Computed values

Compound, Space group, Theory, θ_Debye [K], expt.
rock-salt KBr, -, HSE06+D3, 182, "Debye temperature = 174 K (calorimetric, limit T to 0 K)"
fluorite-type CoSi2, Fm-3m, r2SCANh, 570, Debye temperature = 510 K
zinc-blende BP, F-43m, HSE06+D3, 1118, Debye temperature = 982 K
Na1 O4 V2, C2/c, r2SCANh, 516, -
Cu1 Dy1 Ge1, P6_3mc, HSE06+D3, 364, -
CoSb3, Im-3, PBE0, 351, "Debye temperature = 319 K (skutterudite, 298 K, from elastic constants, 95% dense)"
fcc Ca, -, PBE0, 256, Debye temperature = 230 K (fcc)
Gd1 Rh2 Si2, I4/mmm, B3LYP, 434, -
bcc W, -, HSEsol, 409, "Debye temperature = 315 K (bcc, calorimetric)"
B2 C1 Lu1 Ni2, I4/mmm, PBE0, 450, "Debye temperature = 360 K (calorimetric, specific heat)"
hexagonal Sc3In, P63/mmc, r2SCANh, 362, "Debye temperature = 343 K (from elastic constants, sound velocity)"
La2 O6 S1, C2/c, HSEsol, 395, "Debye temperature = 360 K (powder, calorimetric, common value for Y, La and Eu compounds, +/-50 K, heat-pulse calorimetry)"
B33 ZrNi, -, B3LYP, 307, Debye temperature = 270 K (CrB type)
Eu, Im-3m, r2SCAN0, 131, "Eu (bcc, Im-3m): Debye temperature = 121 K"
rock-salt LiCl, Fm-3m, hybrid DFT (HSE06), 418, "Debye temperature = 422 K (calorimetric, limit T to 0 K)"
matlockite-type BaClF, P4/nmm, PBE0, 241, -
body-centered cubic Ta, -, HSE06+D3, 279, "Debye temperature = 245 K (bcc, 298 K)"
rock-salt NaI, -, r2SCAN0, 169, "Debye temperature = 164 K (cubic, single crystal)"
Ga1 Pd1, P2_13, r2SCAN0, 331, -
Ca3 Li1 O6 Os1, R-3c, B3LYP, 467, -